DFT results

According to PET-OMAD-S (machine-learned potential), half-Heusler TiIrSb [No. 216] has a bulk modulus B of 178 GPa.

According to GGA-PBEsol, BaMg2Sb2 [P-3m1] (at 4.5 GPa) has a lattice parameter a of 4.625 Å, a c of 7.783 Å, a mass per unit volume of 4.947 g/cm³, an average nearest-neighbour interatomic distance of 2.921 Å, a minimum distance from Ba to its nearest neighbors of 3.356 Å and a largest Ba–ligand distance in the first coordination shell of 3.356 Å. Measurements on BaMg2Sb2 (Al2CaSi2 type, P-3m1) at ambient pressure find a density of 4.47 g/cm³ (X-ray density). Measurements on BaMg2Sb2 (P-3m1) at ambient pressure find a = 4.768, c = 8.129 Å (polycrystal, powder X-ray diffraction).

According to r²SCAN, hexagonal VB2 has a phonon contribution to the basal-plane electrical resistivity at 300 K of 9.312 micro-ohm cm, a phonon resistivity ρph parallel to c at T = 300 K of 6.520 micro-ohm cm, an e-ph coupling constant of 0.319 and an electron MFP at 300 K of 9.424 nm. In experiments on it, the resistivity is 41 μΩ cm (295 K) and the resistivity is 22.7 μΩ cm (298 K, probably sintered sample).

According to rev-vdW-DF2, MgGeN2 [R-3m] has a calculated band gap of 2.36 eV. Experimentally, MgGeN2 (Pna21) has a band gap of 4.28 eV (film, optical transmittance).

According to MACE-MPA-0 (machine-learned potential), ordered Nb0.5Ta0.5N [No. 164] has a volume of 10.9 Å³/atom.

According to LDA, LiAgGe [P63mc] (on the lattice of LiGaGe) has a density of states N(E) averaged over approximately EF ± 0.2 eV of 0.369 states/eV per atom.

According to GGA-PBEsol, hexagonal NbB2 (-2% axial strain in the [11-20] direction) has a ρ(300 K) of 8.2 micro-ohm cm. In experiments on unstrained NbB2 (P6/mmm), the resistivity is 32 μΩ cm (300 K).

According to PET-OMat-S+D3(BJ) (machine-learned potential), sphalerite ZnSe (biaxial ε∥ = +1%, (111) plane) (remark: without LO-TO splitting) has a highest phonon wavenumber at q = 0 (without LO–TO splitting) of 207 cm^-1. In experiments on unstrained ZnSe (zinc blende, F-43m), the highest zone-centre phonon is 205 cm⁻¹ (powder, 300 K, Raman scattering).

According to PET-OMAD-S (machine-learned potential), LiHF2 [R-3m] has a C44 of 10.01 GPa and a Poisson's ratio νH in the Hill approximation of 0.311.

According to GGA-PBEsol, TiTaVC3 [No. 107] has a mass per unit volume of 8.792 g/cm³, an average nearest-neighbour interatomic distance of 2.087 Å, a lattice parameter a of 3.046 Å, a c of 12.85 Å and a mean V-site bond distance (CN = 6) of 2.138 Å.

According to GGA-PBEsol, V2AlC MAX phase (under an applied pressure of 9 GPa) has a ρ(300 K) of 14.5 micro-ohm cm. Experimentally, V2AlC (211 MAX phase, P63/mmc) at ambient pressure has a resistivity of 25 μΩ cm (300 K).

At the AM05 level, CaZn2Sb2 [No. 164] (biaxial ε∥ = +1%, (0001) plane) (remark: doubtful) shows a density of states N(E) averaged over approximately EF ± 0.2 eV of 0.049 states/eV per atom.